Computed values

Formula  Symmetry  Case  Theory  Bulk modulus B [GPa]  experiment
intermetallic AuAgSn2  P3m1, No. 156  -  PET-OMat-S (machine-learned potential)  62  -
rock-salt LaS  -  -  AM05  88  bulk modulus = 83 GPa (fcc)
ordered Sc0.5Ga0.5N  R-3m, No. 166  -  PBEsol  218  -
TiNiGe half-Heusler  -  -  PW91  145  -
hcp Li  P63/mmc  -  PBEsol  14  Li (phase not stated): bulk modulus = 11.6 GPa (measurement temperature between 1 and 300 K)
ordered Mg0.5Zn0.5CuO2  P3m1, No. 156  -  SevenNet-0 (machine-learned potential)  119  -
chromium titanium niobium nitride (CrTiNbN3)  P-3m1, No. 164  ordered P-3m1 structure with 33% unlike-atom pairs  PET-OMat-S (machine-learned potential)  250  -
Ti3V2Ge3  P63/mcm  -  MACE-MPA-0 (machine-learned potential)  160  -
intermetallic GaAl2Bi3  P3m1, No. 156  at the lattice parameters of GaAl2Sb3  PET-MAD-S 1.6 (machine-learned potential)  65  -
ordered Ta0.2Nb0.8C  C2/m, No. 12  -  PET-OMat-S (machine-learned potential)  290  -
ordered Zr0.25Hf0.75O2  Cmmm, No. 65  -  r2SCAN+rVV10  228  -
potassium copper manganese sulfide (KCuMnS2)  I-4m2, No. 119  -  PBEsol  39  -
barium strontium oxide (Ba2SrO3)  P-3m1, No. 164  -  PBE  72  -
Ag  Fm-3m  -  SCC-DFTB (tight binding)  105  bulk modulus = 100 GPa (fcc)
magnesium copper oxide (MgCuO2)  Cm, No. 8  -  MACE-MPA-0 (machine-learned potential)  119  -
cubic VN  -  -  PBE  316  VN (Fm-3m): bulk modulus = 267.7 GPa (film, from elastic constants measured by line-focus acoustic microscopy)